DFT results

Task: estimate the r2SCAN result for YCuPb5 (P4/mmm).
Answer: N(E) within ~0.2 eV of E_F 0.460 states/eV per atom

Task: estimate the PBEsol result for SnP3 (Pmm2, #25) (on the lattice of SnAs3).
Answer: lowest zone-center optical phonon frequency (negative if imaginary) -264.2 cm^-1

Q: What does LDA give for alpha-SnS (-3% biaxial strain in the (001) plane)?
A: The lowest zone-center optical phonon frequency (negative if imaginary) is 49.38 cm^-1.

Task: estimate the PET-OMat-S (machine-learned potential) result for Nb2VC3 (P4/mmm, #123).
Answer: atomic volume 10.7 Å³ per atom

Q: What does optB88-vdW give for PdAlSn (F-43m)?
A: The calculated bandgap is 0.00 eV.

Q: What does PET-OMat-S (machine-learned potential) give for Pb4SSe2Te (P4/mmm) (remark: without LO-TO splitting)?
A: The ω_max(Γ) is 174 cm^-1.

Task: estimate the PBEsol result for CuAl7 (P4/mmm).
Answer: bulk modulus 92 GPa

Task: estimate the HSEsol result for YCuAl (C2/m, #12) (on the lattice of YCuZn).
Answer: calculated bandgap 0.00 eV

Task: estimate the PET-OMat-S (machine-learned potential) result for Ag2CuSbSe4 (I-42m, #121).
Answer: atomic volume 26.5 Å³ per atom

Task: estimate the r2SCAN+D3(BJ) result for MgAl2Se4 (I-42m, #121) (+3% biaxial strain in the (001) plane) (remark: without LO-TO splitting).
Answer: ω_max(Γ) 400 cm^-1

Q: What does r2SCAN give for CrFeB8 (P2/m, #10)?
A: The N(E) within ~0.4 eV of E_F is 0.178 states/eV per atom and the enthalpy of mixing ΔH_mix from the Pnnm end members FeB4 and CrB4 is -7.010 meV/atom.

Q: What does rev-vdW-DF2 give for ordered Zr0.5Ti0.5Te2 (C2/m, #12) (-1.2% uniaxial strain along [100])?
A: The N(E) within ~0.2 eV of E_F is 0.419 states/eV per atom.

Q: What does WC give for GaNbO4 (F-43m, #216)?
A: The electron effective mass m* is 3.55 m_e.

Q: What does PBEsol give for BeMg2ZnTe4 (P-42m, #111)?
A: The hole effective mass (harmonic mean over directions) is 0.357 m_e, the Hill shear modulus is 17.81 GPa, the E_Hill is 47.15 GPa, the largest normal-mode wavenumber at the simulation cell's Brillouin-zone center is 414.8 cm^-1, the enthalpy of mixing ΔH_mix from the P-43m end members BeZn3Te4 and BeMg3Te4 is 11.94 meV/atom and the Hill-averaged Poisson ratio is 0.324.

Task: estimate the HSE06 result for LaAu4In (F-43m, #216) (remark: without LO-TO splitting).
Answer: ω_max(Γ) 188 cm^-1

Task: estimate the r2SCAN result for ordered In0.25Al0.75P0.5As0.5 (R3m, #160) (at 4 GPa) (remark: without LO-TO splitting).
Answer: ω_max(Γ) 478 cm^-1

Task: estimate the LDA+SOC result for TaCuGa2 (P4/mmm, #123).
Answer: N(E) within ~0.2 eV of E_F 0.239 states/eV per atom and Fermi velocity averaged over the Fermi surface 7.077 10⁵ m/s

Task: estimate the HSE06 result for SrSnS2 (P4/mmm).
Answer: calculated bandgap 0.32 eV

Q: What does HSE06 give for TaTiGe2Si2 (Amm2)?
A: The N(E) within ~0.2 eV of E_F is 0.369 states/eV per atom.

Q: What does mBEEF give for Cu2ZnSiSe2Te2 (C2, #5)?
A: The calculated minimum direct energy gap is 0.808 eV.

Task: estimate the PBEsol result for AgAl (P42/mmc, #131).
Answer: atomic volume 16.2 Å³ per atom
When AgAl (R-3m) is measured, the volume is 17.18 Å³/atom (diffraction).

Task: estimate the PBEsol result for zinc-blende AlAs (F-43m) (+1.5% biaxial strain in the (001) plane) (remark: without LO-TO splitting).
Answer: ω_max(Γ) 348 cm^-1
As measured, unstrained AlAs (zinc blende, F-43m) has a highest zone-centre phonon of 363 cm⁻¹ (Raman).

Task: estimate the GFN1-xTB (tight binding) result for WSSe (P-6m2, #187) (+2.4% shear strain between [1-100] and [0001]) (remark: doubtful: it relaxed to a cell whose proportions differ from the given one's by over 8%).
Answer: energy difference ΔE with respect to the unstrained lattice 0.478 meV/atom and τ 0.348 GPa

Q: What does r2SCAN give for La2AgAuIn2Ga4 (C2) (+1.6% biaxial strain in the (001) plane) (remark: without LO-TO splitting)?
A: The ω_max(Γ) is 213 cm^-1.